formula	symmetry	functional	remark	result	expt.
zircon-type VHoO$_4$	-	r2SCAN	-	volume 13.1 Å³ per atom	volume = 12.98 Å³/atom (diffraction)
gamma-InSe	-	PBE+D3	-	unit cell dimension a 4.036 Å; lattice constant c 24.909 Å	a = 4.005, c = 24.96 Å (rhombohedral, X-ray diffraction)
double perovskite TaAlCa$_2$O$_6$	-	PBEsol	of the electrons alone, at long wavelengths	n 2.09; birefringence δ 0.0179	-
monoclinic Ta$_2$Rb$_3$AsS$_{11}$	Cc	PBEsol	-	formation enthalpy -0.87 eV atom⁻¹	-
spinel CdFe2O4	Fd-3m	vdW-DF-cx	-	volume 11.7 Å³ per atom	-
orthorhombic ScLaO$_3$	Pnma	SCAN	-	calculated lowest direct bandgap 4.55 eV	band gap = 6.0 eV (onset of optical conductivity)
columbite-type Nb$_2$CaO$_6$	-	LDA	-	formation enthalpy -3.20 eV atom⁻¹	formation enthalpy = -2664 kJ/mol (powder, 298.15 K)
trigonal Bi$_2$Cs$_3$Br$_9$	P$\bar{3}$m1	vdW-DF3-opt2	-	formation enthalpy -1.28 eV atom⁻¹	-
beta-MnS	F$\bar{4}$3m	rev-vdW-DF2	-	spin magnetic moment of Mn 3.76 μ_B	ordered moment = 5 μB (β, zinc blende, for Mn)
marcasite RuP$_2$	-	optB86b-vdW	-	calculated energy gap 0.49 eV	optical gap = 0.8 eV (300 K, direct)
orthorhombic CdTbCsSe$_3$	Cmcm	vdW-DF2	-	formation enthalpy -1.41 eV atom⁻¹	-
orthorhombic Sn$_3$HgCs$_2$Se$_8$	P2$_1$2$_1$2$_1$	revPBE	it relaxed far from the starting structure	calculated energy gap 1.42 eV	band gap = 1.96 eV (orthorhombic)
Ba2YGaTe5	Cmc21	HSE06, corrected for spin-orbit coupling	-	calculated lowest direct bandgap 0.88 eV	band gap = 1.08 eV (powder, diffuse reflectance)
dioptase (CuSiO$_3$·H$_2$O)	-	r²SCAN0	-	G (polycrystalline average) 47.5 GPa; E$_{iso}$ 124 GPa; isotropic Poisson's ratio 0.303; single-crystal elastic constant C11 169 GPa; single-crystal elastic constant C12 77.8 GPa; single-crystal elastic constant C13 65.7 GPa	-
hexagonal GaCr$_2$C	P6$_3$/mmc	AM05	-	magnetization M 0.00 μB per atom	-
zircon VGdO$_4$	-	rVV10	-	K$_0$ 129 GPa	bulk modulus = 114.6 GPa (powder, ultrasonic measurements)